Formula & Space group & System & Theory & Remark & Result & expt. \\
\hline
MnTe₂ (manganese ditelluride) & - & (001) surface slab, about 8 Å thick, with chromium in place of the outermost manganese & DFT-LDA & - & work function Φ 5.12 eV & - \\
sodium molybdenum selenide NaMo₃Se₃ & P6₃/m & (0001) face, 4.5 Å slab & DFT (PBE) & - & surface energy per unit area 0.89 J m⁻² & - \\
molybdenum ruthenium silicide MoRuSi & F4̄3m & (110) face, 10.2 Å slab & DFT (r2SCAN) & - & work function Φ 4.37 eV & - \\
gamma-molybdenum monocarbide & P6̄m2 & (112̄0) face, 7.2 Å slab & DFT (PBE) & - & mean density of states in a window of roughly ±0.2 eV centred on E_F 0.473 states/eV per atom & - \\
intermetallic Mg₁₀AlIn₃ & Cm & - & DFT (PBE) & - & ΔE_f -0.06 eV per atom & - \\
HfC (hafnium monocarbide) & P6₃mc & N_{C} defect (site 2 of 2), on 1 of 16 sublattice sites & DFT (PBE) & - & computed maximum bandgap in the neighbourhood of the Fermi energy 0.769 eV; computed energy separation between the highest filled and lowest empty states 0.000 eV & - \\
SnPbSi₄Ge₆ & Cm & - & DFT (PBEsol) & - & ΔE_f 0.09 eV per atom & - \\
HfZrS3O & Amm2 & N substituting for O, 1 in 4 & WC & doubtful & mean density of states in a window of roughly ±0.4 eV centred on E_F 0.176 states/eV per atom & - \\
tungsten vanadium sulfide W₃VS₈ & Pmm2 & Wᵢ⁰ defect, 24-site supercell, all Δμ = 0 relative to the elemental phases & rev-vdW-DF2 & doubtful: it includes the strain energy of another functional's geometry & formation energy E_f 1.91 eV & - \\
cesium thallium oxide CsTlO & P1̄ & - & DFT (r2SCAN) & - & highest Gamma-point phonon wavenumber of the calculated cell 371.1 cm-1 & - \\
Si₂CN₄ & Aea2 & (100) face, 8.3 Å slab & HSE06@PBE & - & computed VBM–CBM gap 5.03 eV & - \\
WSe₂ (tungsten diselenide) & - & ultrathin sheet & DFT-LDA & - & length of lattice vector a 3.254 Å; ⟨d_NN⟩ 2.514 Å; thickness d from the bottommost to the topmost atom 3.341 Å; average distance from Se to its 3 nearest neighbors 2.514 Å & - \\
Ta3NbW2C6 & P-62m & - & r²SCAN+rVV10 & doubtful: it includes the strain energy of another functional's geometry & mixing enthalpy with respect to P6̄m2 TaNbC₂ and P6̄m2 TaWC₂ 18.29 meV atom⁻¹ & - \\
ullmannite-type PdSbS & P2₁3 & (001) face, 9.4 Å slab & DFT (PBE) & - & mean density of states in a window of roughly ±0.2 eV centred on E_F 0.442 states/eV per atom & - \\
Cs₂NaSbCl₆ & P4/mmm & - & DFT (PBE) & - & computed VBM–CBM gap 1.07 eV & - \\
alpha-cristobalite silicon dioxide & - & (001) face, 7.0 Å slab & DFT (r2SCAN) & - & computed VBM–CBM gap 4.08 eV & bulk SiO2 (α-quartz, P3121): band gap 8.9 eV \\
NaCl-type tin(II) selenide & - & (001) face, 9.0 Å slab & RPBE & - & CBM depth below vacuum 3.68 eV & SnSe (orthorhombic (GeS-type, Pnma)): electron affinity 4.03 eV ((100) face, photoemission plus optical absorption) \\
Ga6P3Sb2As & C2 & (100) surface, 18.4 Å film & PET-OMat-S+D3(BJ) (machine-learned potential) & - & surface energy per unit area 0.73 J m⁻² & - \\
cobalt nickel boride CoNi₃B₂ & Fmm2 & (110) face, 3.6 Å slab & DFT (PBE) & - & ⟨d_NN⟩ 1.944 Å; slab thickness d between the centres of the outermost atoms 2.604 Å; smallest interatomic separation 1.849 Å & - \\
intermetallic CsNaAu₂ & P4/mmm & (110) face, 11.1 Å slab & DFT (PBE) & - & mean density of states in a window of roughly ±0.2 eV centred on E_F 0.084 states/eV per atom & - \\
CuO (copper(II) oxide) & P4₂/mmc & (101) face, 10.1 Å slab & DFT (r2SCAN) & - & surface energy per unit area 0.81 J m⁻² & - \\
Ti3NbN4 & Cmmm & - & DFT (r2SCAN) & - & mean density of states in a window of roughly ±0.4 eV centred on E_F 0.427 states/eV per atom & - \\
Al₂AsSb & P3m1 & (112̄0) face, 8.4 Å slab & HSE06@PBE & - & ionisation energy 5.44 eV & - \\
Bi₂Te₃ (bismuth(III) telluride) & R3̄m & - & PET-OMAD-S+D3(BJ) (machine-learned potential) & - & cell volume per atom 31.5 Å³/atom & volume 33.87 Å³/atom (diffraction) \\
Heusler LiNi₂Sn & - & (110) face, 10.6 Å slab & DFT (PBE) & - & surface energy per unit area 1.01 J m⁻² & - \\
B20 nickel monosilicide & - & (001) face, 6.7 Å slab & DFT-LDA & doubtful: it includes the strain energy of another functional's geometry & surface energy per unit area 1.21 J m⁻² & - \\
LiSbSe₂ & Cm & (010) face, 11.4 Å slab & DFT (r2SCAN) & - & CBM depth below vacuum 4.30 eV & - \\
tungsten molybdenum telluride WMoTe₄ & Pmn2₁ & ultrathin sheet, 1 ML & PBE+D3(BJ) & - & ΔE_f -0.04 eV per atom & - \\
lithium carbide LiC & Immm & (100) face, 7.3 Å slab & HSE06@PBE & - & ionisation energy 6.88 eV & - \\
zirconium tin sulfide ZrSnS₄ & P2/m & ultrathin sheet, number of layers: 2 & DFT (PBEsol) & - & ionisation energy 6.54 eV & - \\
TiWGa6 & C2/m & (010) surface, 9.5 Å film & DFT (PBE) & - & ⟨d_NN⟩ 2.661 Å; slab thickness d between the centres of the outermost atoms 7.952 Å; smallest interatomic separation 2.549 Å & - \\
Sn₂ZrPtS₄Se₄ & - & Sn_{Se}⁰ defect (next to 2 Sn and 1 Zr) in a sheet, simulation box of 36 atoms & DFT (r2SCAN) & - & thickness d from the bottommost to the topmost atom 4.046 Å; avg. 1NN radial relaxation around the defect (+ outward, − inward) 0.211 Å; maximum host-atom displacement Δr_max 0.722 Å & - \\